silver aluminum sulfide (AgAlS2) [P3m1], +1.5% (11-20) biaxial strain, out-of-plane dimension fixed by HSE06 -> calculated band gap 2.87 eV; vs measured: unstrained AgAlS2 (I-42d): band gap 3.13 eV (single crystal, room-temperature gap)
MgTiRuIr [F-43m], (111) plane strained biaxially by +1% by PET-MAD-S 1.6 (machine-learned potential) (remark: without LO-TO splitting) -> ω_max(Γ) 332 cm^-1
MoSi [Pm-3m] by HSEsol -> average DOS within approximately ±0.2 eV of the Fermi level 0.905 states/eV per atom, mean Fermi speed 5.351 10⁵ m/s
Y3Sc2InN6 [C2/m] by TPSSh -> calculated lowest direct band-gap energy E_dir 1.365 eV